DFT results

STiO₄ (Cmmm)
functional: PET-MAD-S 1.6 (machine-learned potential)
incompressibility: 172 GPa

L10 CoPt (P4/mmm)
functional: GGA-PBEsol
V/N: 12.9 Å³/atom
experiment: volume = 13.34 Å³/atom (diffraction)

rhombohedral Sb (R3̄m), uniaxial strain ε = -1% along [112̄0]
functional: PET-OMAD-S (machine-learned potential)
V/N: 29.7 Å³/atom
experiment: unstrained Sb (R-3m): volume = 29.96 Å³/atom (4 K, diffraction)

HgZnSSe (R3m), +2% biaxial strain parallel to (0001)
functional: CHGNet 0.3.0 (machine-learned potential)
strain energy per atom: 2.388 meV atom⁻¹
avg. in-plane stress (+ = tension): 0.731 GPa

CoNi₃B₂ (Fmm2)
functional: PET-OMat-S (machine-learned potential)
Hill-averaged shear modulus GH: 101.1 GPa
Young's modulus (Voigt–Reuss–Hill average): 268.1 GPa
polycrystalline Poisson's ratio ν (Hill average): 0.326
longitudinal acoustic velocity (polycrystalline average): 6.919 km s⁻¹
transverse acoustic velocity vT in polycrystalline form: 3.517 km s⁻¹
θD from the mean sound velocity: 570.8 K

HfWN (Cm)
functional: PET-MAD-S 1.6 (machine-learned potential)
V/N: 13.4 Å³/atom

LaPb₂NbO₆ (Amm2), +1.5% biaxial strain parallel to (001)
functional: GGA-PBE
longest O–X distance (X = first-shell neighbor): 2.761 angstrom
strain component in the direction normal to (001): -2.053 %

MgHf₂O₅ (Cmcm), +0.5% biaxial strain parallel to (010)
functional: GGA-PBEsol
strain energy per atom: 0.458 meV atom⁻¹
avg. in-plane stress (+ = tension): 1.337 GPa

Sn₂SiGeO₈ (Cmmm)
functional: GGA-PBE
calculated Eg (direct): 1.503 eV

ordered AlP₀.₂₅As₀.₇₅ (P3m1)
functional: GFN1-xTB (tight binding)
V/N: 21.5 Å³/atom

MnFe₂NiB₂ (Cmm2)
functional: GGA-PBEsol
ρ_calc: 7.957 g/cm^3
mean NN distance: 2.108 angstrom
length of lattice vector a: 4.121 angstrom
b: 7.150 angstrom
cell length c: 6.995 angstrom
average Ni-site bond length (15 nearest neighbors): 2.450 angstrom

B2 CoAl
functional: GGA-PBEsol
DOS within ~0.2 eV of EF: 0.425 states/eV per atom
average electron speed at the Fermi level: 3.175 10⁵ m/s